Computed values

SCAN gives a neutral Ge vacancy in GeSb2Se4 (R-3m) (28-atom cell) a density of states within about 0.4 eV of the Fermi energy of 0.371 states/eV per atom.
r2SCAN meta-GGA gives the N_C defect in B1 niobium(IV) carbide (N doping level: 3.7%) a density of states within about 0.4 eV of the Fermi energy of 0.351 states/eV per atom.
DFT-LDA gives O substituting for N in δ-WN (P-6m2) (1 in 18) a density of states within about 0.4 eV of the Fermi energy of 0.451 states/eV per atom.
r2SCAN meta-GGA predicts that the neutral Tl_Pt defect in PtTl2 (I4/mcm) (24-site supercell) has a density of states within about 0.4 eV of the Fermi energy of 0.439 states/eV per atom.
optB88-vdW gives Hf3CN2 (P6322) a density of states within about 0.4 eV of the Fermi energy of 0.274 states/eV per atom.
PBE+D3(BJ) gives a neutral Hf vacancy in HfTe2 (P-3m1) (27-atom cell) a density of states within about 0.4 eV of the Fermi energy of 0.394 states/eV per atom.
GGA-PBEsol gives RuIr (R-3m) a density of states within about 0.4 eV of the Fermi energy of 0.915 states/eV per atom.
GGA-PBEsol predicts that SrCuP (P63/mmc) has a density of states within about 0.4 eV of the Fermi energy of 0.162 states/eV per atom.
GFN1-xTB (tight binding) gives the neutral C_Si defect (site 9 of 9) in ordered Ge0.5Si4.5C2 (Cm) (42-site supercell) a density of states within about 0.4 eV of the Fermi energy of 0.119 states/eV per atom.
DFT-LDA gives ZrSi2 (Cmcm) (under +1.2% of biaxial strain in the (001) plane) a density of states within about 0.4 eV of the Fermi energy of 0.256 states/eV per atom.
rev-vdW-DF2 gives Ni (Fm-3m) a density of states within about 0.4 eV of the Fermi energy of 1.552 states/eV per atom, a spin polarization near the Fermi level of -61.59 % and a highest spin moment of any atom of 0.598 Bohr magnetons. In experiments on it, the ordered moment is 0.6 μB (for Ni, reduced to saturation at 0 K).
PW91 gives the W_Ta defect in HfTa2C3 (P-3m1) (1 out of 8) a density of states within about 0.4 eV of the Fermi energy of 0.298 states/eV per atom.
GGA-PBE gives the neutral v_Al defect (site 3 of 5) in ordered W0.5Mo0.5Al5 (P312) (36-site supercell) a density of states within about 0.4 eV of the Fermi energy of 0.283 states/eV per atom.
GGA-PBE predicts that the neutral Ti_Ge defect in ordered TiSi0.5Ge0.5 (C2/m) (32-site supercell) has a density of states within about 0.4 eV of the Fermi energy of 0.705 states/eV per atom.
r²SCAN+rVV10 gives the Sb_Nb defect in ordered Ta0.5Nb0.5S1.5Se0.5 (P3m1) (1 out of 4) a density of states within about 0.4 eV of the Fermi energy of 0.500 states/eV per atom.
PBE+D3(BJ) predicts that the neutral H_i defect in TaSnS4 (P-3m1) (24-site supercell) has a density of states within about 0.4 eV of the Fermi energy of 0.240 states/eV per atom.
GGA-PBEsol gives HfZr2Ti2N5 (C2/m) a density of states within about 0.4 eV of the Fermi energy of 0.374 states/eV per atom.
optB88-vdW gives WHf3Se8 (Pmm2) a density of states within about 0.4 eV of the Fermi energy of 0.406 states/eV per atom.
PBE+D3(BJ) gives ZrNbSn4S6Se6 (P3m1) a density of states within about 0.4 eV of the Fermi energy of 0.160 states/eV per atom.
r2SCAN meta-GGA predicts that the As_Ge defect (site 2 of 3) in ordered WGe0.75Si1.25 (Amm2) (1 out of 6) has a density of states within about 0.4 eV of the Fermi energy of 0.161 states/eV per atom.
GGA-PBE gives the Pb_Ti defect in ordered Zr0.5Ti0.5N (R-3m) (1 out of 7) a density of states within about 0.4 eV of the Fermi energy of 0.362 states/eV per atom.
revPBE gives the Sn_W defect (next to 3 Ge and 7 Si) in ordered W0.5Mo0.5Ge0.75Si1.25 (Amm2) (Sn doping level: 25%) a density of states within about 0.4 eV of the Fermi energy of 0.356 states/eV per atom.
PBEsol+D3(BJ) predicts that Zn substituting for Ga (next to 1 As and 3 Sb) in InGa2SbAs2 (P3m1) (1 in 8) has a density of states within about 0.4 eV of the Fermi energy of 0.115 states/eV per atom.
DFT-LDA gives the Sb_Ge defect (site 2 of 6) in ordered Sn0.25Si0.25Ge0.5 (Pm) (1 out of 12) (remark: doubtful) a density of states within about 0.4 eV of the Fermi energy of 0.145 states/eV per atom.
GGA-PBEsol gives titanium aluminide (P-6m2) a density of states within about 0.4 eV of the Fermi energy of 1.096 states/eV per atom.
r²SCAN+rVV10 predicts that N substituting for Se (site 2 of 2) in Pd2Te2SeS (P3m1) (1 in 6) has a density of states within about 0.4 eV of the Fermi energy of 0.435 states/eV per atom.
DFT-LDA predicts that the neutral C_i defect in Si6CGe5 (P3m1) (36-site supercell) has a density of states within about 0.4 eV of the Fermi energy of 0.132 states/eV per atom.
PBE+D3(BJ) predicts that the Ta_Nb defect in NbWSe3Te (P3m1) (1 out of 4) has a density of states within about 0.4 eV of the Fermi energy of 0.461 states/eV per atom.
GGA-PBEsol gives Mn substituting for Co (next to 6 Si and 2 Zr) in Zr3Co2Ni2Si5 (Pmm2) (25% Mn) a density of states within about 0.4 eV of the Fermi energy of 0.395 states/eV per atom.
GGA-PBE predicts that N substituting for O (next to 2 Ta) in Ba2HfTaO6 (P4/mmm) (3.33% N) has a density of states within about 0.4 eV of the Fermi energy of 0.170 states/eV per atom.
GGA-PBEsol gives the Nb_V defect in TaV4Mo (F-43m) (1 out of 16) (remark: doubtful: the average over energy may be far from the value at the Fermi level itself, and can even change the other way) a density of states within about 0.4 eV of the Fermi energy of 0.683 states/eV per atom.
WC predicts that rock salt tin arsenide (Fm-3m) has a density of states within about 0.4 eV of the Fermi energy of 0.381 states/eV per atom.